Calculated properties

With PET-OMat-S (machine-learned potential), we obtain for Lu2ScNb in Pmm2 a bulk modulus of 64 GPa. With r2SCAN meta-GGA, we obtain for ZnMn2S4 in #227 a mean density of states in a window of roughly ±0.4 eV centred on EF of 0.501 states/eV per atom, a spin polarization near the Fermi level of 39.96 % and a max. atomic spin moment ms of 3.551 μB. Calculations on ordered SnS1.5Se0.5 in #156 with vdW-DF-C09 yield a mean density of states in a window of roughly ±0.2 eV centred on EF of 0.398 states/eV per atom. With DFT (PBEsol), we obtain for FeMo2 in #164 (P-3m1-ordered, unlike-pair fraction 50%) a mean density of states in a window of roughly ±0.4 eV centred on EF of 0.790 states/eV per atom, a spin polarization near the Fermi level of 14.94 % and a max. atomic spin moment ms of 2.293 μB. With MACE-MPA-0+D3(BJ) (machine-learned potential), we obtain for Al7As4Sb3 in #160 (remark: without LO-TO splitting) a highest-frequency Γ mode without LO–TO splitting of 360 cm-1. Calculations on W2TeO9 in Imma (Imma order with 67% unlike pairs) with PET-OMat-S (machine-learned potential) yield a highest zone-center phonon frequency of the computed cell of 985.7 cm-1 and a ΔE vs. Cmmm order of -6.842 meV per atom. Calculations on HfZrTi2O8 in C2/m with DFT (PBEsol) (remark: doubtful) yield an electron band mass of 0.92 mₑ. With rev-vdW-DF2, we obtain for ordered Zr1.5Ti0.5N in #6 (+2.4% biaxial strain parallel to (010)) a mean density of states in a window of roughly ±0.4 eV centred on EF of 0.548 states/eV per atom. With DFT (PBE), we obtain for Fe5Co2PdNi2 in #123 (+1.5% uniaxial deformation along [001]) a mean density of states in a window of roughly ±0.2 eV centred on EF of 1.194 states/eV per atom, a spin polarization near the Fermi level of -74.92 % and a max. atomic spin moment ms of 2.882 μB. With DFT (PBEsol), we obtain for InBP2 in #115 a modulus of rigidity (Hill average) of 55.31 GPa, a Young's modulus (Voigt–Reuss–Hill average) of 140.3 GPa, a single-crystal elastic constant C11 of 176.9 GPa, a single-crystal elastic constant C12 of 39.54 GPa, a single-crystal elastic constant C13 of 70.43 GPa and a single-crystal elastic constant C33 of 201.6 GPa. With PET-MAD-S 1.6+D3(BJ) (machine-learned potential), we obtain for BaZnPF in #129 an average volume per atom of 20 Å³/atom. Experimentally, it has a volume of 20.42 Å³/atom (293 K, diffraction). With PET-MAD-S 1.6 (machine-learned potential), we obtain for ZnGeN2 in #160 a modulus of rigidity (Hill average) of 88.71 GPa, a Young's modulus (Voigt–Reuss–Hill average) of 224.6 GPa, a single-crystal elastic constant C11 of 304.5 GPa, a single-crystal elastic constant C12 of 107.5 GPa, a single-crystal elastic constant C13 of 71.06 GPa and a single-crystal elastic constant C33 of 330.6 GPa. Calculations on SrNiO2 in #63 (ferromagnetic) with DFT (PBEsol) yield a mean density of states in a window of roughly ±0.4 eV centred on EF of 0.419 states/eV per atom, a spin polarization near the Fermi level of -21.35 % and a max. atomic spin moment ms of 0.322 μB. With rVV10, we obtain for ordered Ge0.5Si0.5P in #156 (P = 2 GPa) a harmonic average of the effective mass of holes over crystal directions of 0.377 mₑ. With DFT (PBEsol), we obtain for ordered Sn0.5Ge1.5Pb in #119 (+4.5% uniaxial deformation along [100]) a unit-cell parameter c of 18.35 Å, a density of 6.679 g/cm³, a mean nearest-neighbor separation of 2.709 Å, a smallest first-neighbour distance of germanium of 2.675 Å, a distance from germanium to the furthest atom in its first coordination sphere of 2.759 Å and a mean strain normal to the load axis of -1.268 %. Calculations on RuMnCoSi in #216 with DFT (PBE) yield a formation energy per atom of -0.4 eV atom⁻¹.